Task: estimate the DFT (LDA) result for Nb2RuPt (space group P4/mmm).
Answer: electronic density of states near the Fermi level (within about 0.2 eV) 0.764 states/eV per atom and mean magnitude of the group velocity on the Fermi surface 4.522 10⁵ m/s

Q: What does DFT-r2SCAN give for Au_{Pt} in Pt2Ti2GeSi (space group P-4m2, no. 115) (1 out of 16)?
A: The lattice constant a is 4.181 angstrom, the c-axis lattice parameter is 5.918 angstrom, the average distance from the dopant site to its 8 nearest neighbors is 2.604 angstrom and the per-atom volume change ΔV/V0 is 0.369 %.

Task: estimate the SCAN result for a neutral W vacancy (next to 6 S) in W2S3Se (space group P3m1) (24-atom cell).
Answer: computed ε(lowest unoccupied) − ε(highest occupied) 0.000 eV

Q: What does rVV10 give for WSnS2Te2 (space group P3m1, no. 156)?
A: The electronic density of states near the Fermi level (within about 0.4 eV) is 0.408 states/eV per atom.

Task: estimate the DFT (LDA) result for a freestanding sheet of Bi3SbTe6 (space group Cm, no. 8) (1L).
Answer: ionisation energy 5.42 eV

Task: estimate the HSE06@PBE result for M'-YTaO4 (space group P2/c).
Answer: computed Eg 5.94 eV
Experiment gives it a band gap of 5.1 eV (powder, absorption edge and luminescence excitation).

Task: estimate the MACE-MPA-0 (machine-learned potential) result for In_{Al} in AlGa (space group R-3m, no. 166) (1 out of 16).
Answer: substitution energy E_sub 0.36 eV

Q: What does PET-OMAD-S (machine-learned potential) give for Mg7Zn (space group P-6m2)?
A: The bulk modulus B0 is 39 GPa.

Task: estimate the PBE0@PBE result for wurtzite SiGe.
Answer: computed lowest direct bandgap 1.588 eV

Task: estimate the GLLB-SC result for a sheet of Sn4SSe2Te (space group Pm) (1 layer).
Answer: computed lowest direct bandgap 1.186 eV

Task: estimate the DFT (LDA) result for the (11-20) face of HCdOCl (space group P63mc, no. 186) (5.5 Å thick film).
Answer: CBM depth below vacuum 4.80 eV

Task: estimate the HSE06@PBE result for the (11-20) face of CuPt-ordered Ga2PAs (3.9 Å thick film).
Answer: computed Eg 2.38 eV
When bulk Ga2PAs (alloy, F-43m) is measured, the band gap is 2.0 eV (300 K).